Simulation summary

Calculations on Ga2Te5 (digallium pentatelluride) [No. 87] with HSE06 yield a theoretical minimum vertical band gap of 1.653 eV. As measured, Ga2Te5 (I4/m) has a smallest direct gap of 1.36 eV (film, optical absorption corrected for scattering).

Calculations on CoPTe [No. 14] with PET-OMat-S (machine-learned potential) yield a Hill shear modulus of 79.00 GPa, an E_Hill of 193.0 GPa, a Poisson's ratio ν_H in the Hill approximation of 0.221, a speed of sound (longitudinal, polycrystalline) of 5.622 km/s, a transverse elastic wave velocity in the polycrystal of 3.363 km/s and a Debye temperature (elastic) of 428.9 K.

With MACE-MPA-0 (machine-learned potential), we obtain for CaZnSi2N4 [No. 82] a C44 of 126.6 GPa, a Poisson's ratio ν_H in the Hill approximation of 0.288, a speed of sound (longitudinal, polycrystalline) of 8.235 km/s, a transverse elastic wave velocity in the polycrystal of 4.490 km/s and a Debye temperature (elastic) of 661.3 K.

Calculations on the (001) surface plane of α-LiAlSi2O6 (film 7.4 angstroms in thickness) with rigid-ion Morse (force field) yield a γ_surf of 2.06 J m-2.

Calculations on Ti substituting for Sn in AgCuZnSnTe4 [I-4] (1 in 4) with r2SCAN+D3(BJ) yield a theoretical largest eigenvalue gap in the neighborhood of the Fermi level of 0.274 eV and a theoretical electronic gap between occupied and empty levels of 0.274 eV.

With B3LYP, we obtain for Cu3CaYS4 [No. 215] a theoretical band gap of 3.03 eV.

With GGA-PBEsol, we obtain for Nb substituting for Zr in Ba2ZrTiO6 [P4mm] (1 in 4) a theoretical largest eigenvalue gap in the neighborhood of the Fermi level of 2.376 eV and a theoretical electronic gap between occupied and empty levels of 0.000 eV. Experimentally, undoped Ba2ZrTiO6 (alloy, Pm-3m) has a band gap of 3.3 eV (diffuse reflectance).

With GGA-PBEsol, we obtain for a tin-for-rhenium substitution in ReSTe [No. 216] (on 1 of 16 sublattice sites) (remark: doubtful: the moment doesn't fit the electron count, so bands are partly filled on this k-mesh) a total spin moment per cell of 1.75 Bohr magnetons and a max. atomic spin moment m_s of 0.352 Bohr magnetons.

Calculations on the (101) surface plane of UCuSb2 [No. 129] (film 11.7 angstroms in thickness) with GGA-PBEsol yield a net magnetic moment μ of 0.58 μB per atom.

With GGA-PBEsol, we obtain for the (11-20) surface plane of Ga2NAs [No. 160] (film 7.2 angstroms in thickness) a γ_surf of 0.28 J m-2.

With vdW-DF2, we obtain for a neutral Se vacancy (site 1 of 5) in Sb2SnSe5 [P1] (32-atom cell, from the pure elements) (remark: doubtful: it includes the strain energy of another functional's geometry) a formation energy of 0.55 eV.

With GGA-PBEsol, we obtain for the (001) surface plane of Na2Li2HfO4 [No. 12] (film 12.2 angstroms in thickness) (remark: doubtful: two programs disagree under PBEsol) an electron affinity (EA) of 1.09 eV.